| Formula | Symmetry | System | experimental value | Theory | Remark | Theoretical E_gap [eV] |
|---|---|---|---|---|---|---|
| monoclinic Ba2BiTaO6 | - | uniaxial [001] strain of +2%, laterally clamped | Ba2BiTaO6 (R-3): band gap 3.2 eV (film, 40 nm, optical absorption) | DFT-HSE06 | - | 3.49 |
| InGaN2 | R3m | +1% biaxial strain in the (0001) plane | In0.5Ga0.5N (alloy, wurtzite, P63mc): band gap 1.75 eV (film, 295 K, optical absorption) | optB86b-vdW | - | 0.18 |
| Ba8Cu3Au | C2/m | - | - | HSEsol+SOC | - | 0.00 |
| Sn3GeS2Se6 | P3m1 | +1.2% uniaxial strain along [1-100] | - | r2SCAN+D3(BJ) | - | 0.28 |
| trigonal tin monosulfide | P3m1 | (0001) biaxial strain, ε = -0.75% | unstrained SnS (Pnma): band gap 1.09 eV (300 K, indirect) | DFT-HSE06 | - | 0.68 |
| HfTa2N | P4/nmm | at 6 GPa | - | DFT-HSE06 | - | 0.00 |
| BiGaO3 | Cm | at 6 GPa | - | DFT-HSE06 | - | 3.16 |
| Sc2In2AlN5 | R-3m | - | - | revTPSS | - | 1.42 |
| trigonal sodium tellurite | P321 | - | - | DFT-HSE06 | - | 4.30 |
| orthorhombic InSnF5 | Immm | +1.5% biaxial (001) strain at constant perpendicular cell length | - | DFT-HSE06 | - | 3.24 |
| Ag2Ga2Se3Te | R3m | - | - | HISS | - | 0.00 |
| tetragonal Ta2MoCo | P4/mmm | - | - | DFT-HSE06 | - | 0.00 |
| tetragonal Mg5Zn2O7 | I4/mmm | P = 10 GPa | - | DFT-r2SCAN | - | 3.54 |
| tetragonal Y2ScMg | P4mm | - | - | DFT-HSE06 | - | 0.00 |
| monoclinic Y6In3PN2 | C2/m | - | - | HSE12s | - | 0.00 |
| monoclinic ordered Ga0.5Al0.5As | P21/m | lattice parameters set to GaAlP2 values | - | r2SCAN-L | - | 0.44 |
| rhombohedral CsRb2Na3Bi2 | R-3m | - | - | r2SCANh | - | 0.78 |
| rhombohedral CaVO3 | R-3c | - | - | HSE12 | doubtful: a missing or small moment may come from starting with too little spin, or none | 0.00 |
| monoclinic BaSiS3 | C2/m | - | - | revM11 | - | 8.80 |
| SnGeO2 | P4/nmm | -1% uniaxial strain along [100] | - | rVV10 | - | 1.05 |
| rhombohedral NaRhTe2 | R-3m | - | - | DFT-HSE06 | - | 0.68 |
| orthorhombic BaCdAg2Zn | F222 | - | - | HISS | - | 0.00 |
| hexagonal AgCu | P63/mmc | - | - | BEEF-vdW | - | 0.00 |
| orthorhombic Pb3GeS4 | Amm2 | - | - | r2SCAN0+SOC | - | 1.96 |